Computed values

* zinc-blende GaP (space group F-43m), at 0.5 GPa: MS2 electron band mass 0.33 m0 [expt.: GaP (F-43m) at ambient pressure: electron mass 0.35 m_e (298 K)]
* wurtzite indium mononitride, -3% biaxial strain in the (0001) plane: PBE+D4 mean atomic volume 15.3 Å3/atom [expt.: unstrained InN (P63mc): volume 15.39 Å³/atom (diffraction)]
* Zr3MoN4 (space group P-6m2): r2SCAN meta-GGA density of electronic states g(E) within roughly 0.2 eV on either side of the Fermi level 0.501 states/eV per atom, Voigt–Reuss–Hill shear modulus 126.9 GPa, VRH Young's modulus 329.6 GPa, C11 463.8 GPa, C12 172.5 GPa, C13 174.7 GPa
* zinc-blende ZnS (space group F-43m): DFT (PBEsol) Voigt–Reuss–Hill shear modulus 34.95 GPa, VRH Young's modulus 91.39 GPa, C11 107.2 GPa, C12 64.95 GPa, C44 48.98 GPa [expt.: shear modulus 32.3 GPa (sphalerite), Young's modulus 74.5 GPa (Cleartran), C11 104.6 GPa (single crystal, 300 K), C12 64.6 GPa (cubic), C44 43.6 GPa (sphalerite, single crystal, 298 K)]
* GaBPSb (space group P3m1): PET-OMAD-S (machine-learned potential) (remark: doubtful) lattice thermal conductivity (κxx + κyy + κzz)/3 at 300 K 50.12 W/(m K), basal-plane (⊥ c) lattice thermal conductivity at T = 300 K 56.28 W/(m K), κL along the c axis at 300 K 37.80 W/(m K), average lattice thermal conductivity of the isotopically pure crystal at 300 K 52.37 W/(m K)
* TiWMoAl5 (space group P4/mmm): DFT (PBEsol) (remark: without LO-TO splitting) top zone-centre optical mode 351 1/cm
* ScYN2 (space group P4/nmm), on the lattice of ScInN2: DFT (PBEsol) computed bandgap energy 0.00 eV
* Cu2CdSnTe4 (space group I-42m): HSE06 hybrid DFT computed bandgap energy 0.34 eV